DFT results

According to GLLB-SC, TiSiC2 in P6_3mc (-0.8% uniaxial strain along [0001]) has a calculated band gap of 2.05 eV.
According to MACE-MPA-0 (machine-learned potential), VIr2NbO8 in Imm2 (remark: doubtful: it relaxed to a cell whose proportions differ from the given one's by over 8%) has a bulk modulus of 225 GPa.
According to DFT (PBEsol), gamma-TiCu has a volume of 13.8 Å³/atom. Experimentally, it has a volume of 14.22 Å³/atom (diffraction).
At the BLYP level, ordered Zr0.2Hf0.8N in R-3m shows an energy of formation of -1.66 eV/atom.
According to r2SCAN meta-GGA, Ni4SbB3O10 in Cm has a largest spin moment on one atom of 1.700 μB.
According to DFT (PBEsol), InGa3N2As2 in Pm (+1.5% biaxial strain in the (001) plane) has a density of states within about 0.2 eV of the Fermi level of 0.110 states/eV per atom, an energy relative to the unstrained cell of 4.277 meV/atom and a mean in-plane stress, positive in tension of 2.624 GPa.
According to SevenNet-0 (machine-learned potential), Ca4CI4 in I4/mmm (at 4.5 GPa) has a volume of 27.0 Å³/atom.
At the HSE06@PBE level, K2NiF4-type Ca2SiO4 shows a calculated smallest direct gap of 7.122 eV.
At the r2SCAN meta-GGA level, ZnSnO2 in P4mm shows a mean electron mass of 0.53 m_e.
According to DFT (PBE), PtCuAl in P3m1 (on the lattice of NiCuAl) has a density of states within about 0.2 eV of the Fermi level of 0.457 states/eV per atom and a mean Fermi velocity of 7.128 10⁵ m/s.
According to SevenNet-l3i5+D3(BJ) (machine-learned potential), HfZr2Se6 in C2/m has a volume of 24.7 Å³/atom.
According to PBE+D3(BJ), zinc-blende GaP in F-43m has a calculated band gap of 1.68 eV. In experiments on it, the band gap is 2.26 eV (300 K).